Computed values

Task: estimate the HSE06 result for RbSrTaO4 (P4/nmm).
Answer: calculated least direct gap 3.87 eV and density 6.37 g/cm³

Q: What does HSE06 give for CsGaB$_2$O$_5$ (#5)?
A: The calculated least direct gap is 6.32 eV.

Q: What does r2SCAN give for KLiMn$_2$As$_2$ (#129)?
A: The calculated least direct gap is 1.34 eV.

Task: estimate the r2SCAN result for Li$_2$LuScO$_4$ (#13).
Answer: calculated least direct gap 4.48 eV

Q: What does HSE06 give for MoKrCl$_3$ (#194)?
A: The calculated least direct gap is 3.07 eV and the density is 2.33 g/cm³.

Task: estimate the r2SCAN+U result for Sr$_4$Mn$_3$O$_{10}$ (#64).
Answer: calculated least direct gap 2.60 eV

Q: What does r2SCAN give for LiTlCoS$_2$ (#66)?
A: The calculated least direct gap is 1.05 eV.

Task: estimate the r2SCAN+rVV10 result for NaNi2TeO6 (P1).
Answer: calculated least direct gap 0.69 eV

Task: estimate the HSE06 result for LiTbO$_2$ (#62) (remark: 4f levels left out).
Answer: calculated least direct gap 6.25 eV

Q: What does r2SCANh give for BaMg$_2$N$_2$ (#164)?
A: The calculated least direct gap is 2.26 eV and the density is 4.55 g/cm³.

Q: What does HSEsol give for NaCuS (P63/mmc)?
A: The calculated least direct gap is 1.51 eV, the density is 3.77 g/cm³ and the energy above competing phases is -24 meV/atom.

Task: estimate the HSE06 result for Na$_2$ZnS$_2$ (#122).
Answer: calculated least direct gap 3.51 eV

Q: What does r2SCAN0 give for SrTiF6 (Fm-3m)?
A: The calculated least direct gap is 8.52 eV, the density is 2.67 g/cm³ and the energy above competing phases is -73 meV/atom.

Task: estimate the r2SCAN+rVV10 result for NbOBr$_2$Cl (#5).
Answer: calculated least direct gap 2.53 eV

Q: What does r2SCAN give for spinel FeSc$_2$S$_4$?
A: The calculated least direct gap is 0.44 eV.

Experiment gives ScNbO4 (monoclinic wolframite-type, P2/c) a band gap of 4.8 eV (powder, UV-vis diffuse reflectance).
Q: What does r2SCAN give for ScNbO$_4$ (scandium niobate) (#12)?
A: The calculated least direct gap is 2.84 eV.